According to DFT-PBEsol, AlGa2InP4 in I-4 has a theoretical largest gap near E_F of 1.540 eV and a theoretical HOMO-LUMO gap of 1.540 eV. At the vdW-DF-cx level, orthorhombic CKN in Pmmn shows a theoretical largest gap near E_F of 5.312 eV and a theoretical HOMO-LUMO gap of 5.312 eV. At the hybrid DFT (HSE06) level, CdHg6S8Zn in P-42m shows a theoretical largest gap near E_F of 0.895 eV and a theoretical HOMO-LUMO gap of 0.895 eV. At the r2SCAN+D4 level, a neutral Se vacancy (site 2 of 4) in CdHg4SSe4 in Imm2 (30-atom cell) shows a theoretical largest gap near E_F of 0.723 eV and a theoretical HOMO-LUMO gap of 0.723 eV. At the DFT (r2SCAN) level, P_{Sn} in O4SnSr2 in Cmce (25% P substitution) shows a theoretical largest gap near E_F of 2.973 eV and a theoretical HOMO-LUMO gap of 0.000 eV. When undoped O4SnSr2 (Cmce) is measured, the optical gap is 4.6 eV (roughly, at an unstated temperature, by optical absorption). At the hybrid DFT (HSE06) level, Pb4S3Se in Cmmm shows a theoretical largest gap near E_F of 0.771 eV and a theoretical HOMO-LUMO gap of 0.771 eV. According to HISS, In substituting for Al (next to 1 N) in Al6C3N2 in R-3m (16.7% In) has a theoretical largest gap near E_F of 1.037 eV and a theoretical HOMO-LUMO gap of 1.037 eV. According to hybrid DFT (HSE06), As2In3P in P2_1 has a theoretical largest gap near E_F of 0.757 eV and a theoretical HOMO-LUMO gap of 0.757 eV. Measurements on As2In3P (alloy, F-43m) find a band gap of 0.7 eV (0 K, transmission edge and photoluminescence). At the HSEsol level, neutral V_{N} (next to 1 C) in CoC6N6H8O2 in C2/m (46 atoms per supercell) shows a theoretical largest gap near E_F of 3.497 eV, a theoretical HOMO-LUMO gap of 3.497 eV, a net spin magnetic moment per cell of 5 μB and a maximum site-projected spin moment of 2.706 μB. At the hybrid DFT (HSE06) level, a neutral Na-on-In antisite in NaCd2InS4 in I-42m (32-atom cell) shows a theoretical largest gap near E_F of 2.439 eV and a theoretical HOMO-LUMO gap of 0.000 eV. According to DFT-PBEsol, Zn_{In} (site 3 of 5) in Ga3In5N8 in Pm (on 1 of 10 sublattice sites) has a theoretical largest gap near E_F of 0.216 eV and a theoretical HOMO-LUMO gap of 0.000 eV. According to HSEsol, MgSnP2O8 in C2/m has a theoretical largest gap near E_F of 4.857 eV and a theoretical HOMO-LUMO gap of 4.857 eV. According to DD-r2SCANH, Cd3ZnS3Te in R3m has a theoretical largest gap near E_F of 1.940 eV and a theoretical HOMO-LUMO gap of 1.940 eV. At the DD-r2SCANH level, Be substituting for O in tetragonal BaO2 in I4/mmm (1 in 32) (remark: doubtful) shows a theoretical largest gap near E_F of 3.049 eV. At the hybrid DFT (HSE06) level, F_{O} in AuBa2O6Sc in Fm-3m (on 1 of 24 sublattice sites) shows a theoretical largest gap near E_F of 1.772 eV, a theoretical HOMO-LUMO gap of 1.772 eV, a net spin magnetic moment per cell of 1 μB and a maximum site-projected spin moment of 0.403 μB. At the hybrid DFT (HSE06) level, Al2InN4Y in P3m1 (ε_biaxial = +3%, strain plane (0001) in the ordered-cell basis) shows a theoretical largest gap near E_F of 2.406 eV and a theoretical HOMO-LUMO gap of 2.406 eV.